Calculated properties

rhombohedral C1 O1 Zr6 (#155)
functional: r²SCAN
mean atomic volume: 18.6 Å³ per atom

cubic Al4 Mg1 Sc1 (#216)
functional: r²SCAN
imaginary part of the interband dielectric function at 0.5 eV: 105
imaginary part of the interband dielectric function at 0.75 eV: 71
imaginary part of the interband dielectric function at 1 eV: 53
imaginary part of the interband dielectric function at 1.25 eV: 34
imaginary part of the interband dielectric function at 1.5 eV: 25
imaginary part of the interband dielectric function at 2 eV: 25

tetragonal Al1 Fe1 V1 (#107)
functional: r²SCAN
V 3d orbital occupancy per atom: 4.0
DOS-weighted average of E − EF over occupied V 3d states: -1.93 eV
Fe 3d orbital occupancy per atom: 6.9
DOS-weighted average of E − EF over occupied Fe 3d states: -2.37 eV
Al 3p orbital occupancy per atom: 2.5
DOS-weighted average of E − EF over occupied Al 3p states: -3.61 eV

monoclinic Ag1 Au1 Te1 (#12)
functional: r²SCAN+rVV10
mean Bader charge on silver atoms: 0.22 e
mean Bader charge on gold atoms: -0.25 e
mean Bader charge on tellurium atoms: 0.03 e

tetragonal Mn1 Nb2 Rh9 (#123)
functional: r²SCAN
Nb 4d orbital occupancy per atom: 4.0
DOS-weighted average of E − EF over occupied Nb 4d states: -3.21 eV
Mn 3d orbital occupancy per atom: 5.5
DOS-weighted average of E − EF over occupied Mn 3d states: -2.82 eV
Rh 4d orbital occupancy per atom: 8.2
DOS-weighted average of E − EF over occupied Rh 4d states: -2.91 eV

monoclinic Cr1 K3 Rh2 Se6 (#12)
functional: r²SCAN shifted to the HSE06 gap
calculated energy difference ΔE (absorption onset minus band gap): 0.28 eV
direct absorption edge (α = 10 μm⁻¹): 2.31 eV
linear absorption coefficient (direct transitions, 589 nm): 0.082 per μm
limiting efficiency of a 0.5-micrometre-thick solar cell based on the direct absorption spectrum: 16.3 %

Li4Sc3US8 (R-3m)
functional: r²SCAN
minimum Li–S interatomic distance: 2.60 angstrom
minimum Sc–S interatomic distance: 2.61 angstrom
minimum U–S interatomic distance: 2.72 angstrom

hexagonal Re1 Si1 Ta1 (#189)
functional: r²SCAN
remark: metallic, and in good metals electrons carry most of the heat
carrier thermal conductivity LσT at 300 K calculated with PBEsol: 4.6 W m⁻¹ K⁻¹
B/G ratio: 2.18
longitudinal wave velocity: 5.48 km s⁻¹
shear wave velocity: 2.92 km s⁻¹
vm: 3.26 km s⁻¹
Debye temperature: 396 K
minimum lattice contribution to the thermal conductivity: 1.0 W m⁻¹ K⁻¹
expt.: Re1 Si1 Ta1 (orthorhombic TiFeSi type, Ima2): Debye temperature 338 K (ceramic, calorimetric, low-temperature specific heat)

eta-W3Ni3C
functional: r²SCAN
CIELAB lightness L*: 82
CIELAB a*: 0.00
CIELAB b*: 5
CIE 1976 a,b chroma: 5

hexagonal Nb1 Se2 Sn1 (#187)
functional: r²SCAN
elastic shear modulus: 26.6 GPa
Young modulus: 70.3 GPa
transverse contraction ratio: 0.32
crystallographic density Dx: 6.46 g/cm^3
bulk modulus under hydrostatic loading: 64.7 GPa
universal anisotropy index (5G_V/GR + KV/KR − 6): 4.3

hexagonal B6 C3 Pa2 Sc1 (#191)
functional: r²SCAN
spontaneous magnetization: 0.029 T
spin polarization P at the Fermi energy: 14 %

SrMg3Ag2 (P6/mmm)
functional: r²SCAN
mean Sr Bader volume: 21.8 Å3
mean Mg Bader volume: 11.6 Å3
mean Ag Bader volume: 44.1 Å3